Calculated properties

At the HSE06 level, Sc2CuIn (P4/mmm) shows a calculated band gap E$_{g}$ of 0.00 eV.
Experiment gives unstrained AlCuSe2 (I-42d) a band gap of 2.65 eV. According to PBEsol, chalcopyrite AlCuSe$_{2}$ (I$\bar{4}$2d) ((100) plane strained biaxially by +2%) has a calculated band gap E$_{g}$ of 0.87 eV.
According to HSE06, Au$_{2}$TaMg (Pmmm) has a calculated band gap E$_{g}$ of 0.00 eV.
Measurements on unstrained HfO2 (monoclinic, P21/c) find a band gap of 5.7 eV. At the evGW0@r2SCAN level, cotunnite HfO$_{2}$ ((001) plane strained biaxially by +1.2%) shows a calculated band gap E$_{g}$ of 5.00 eV.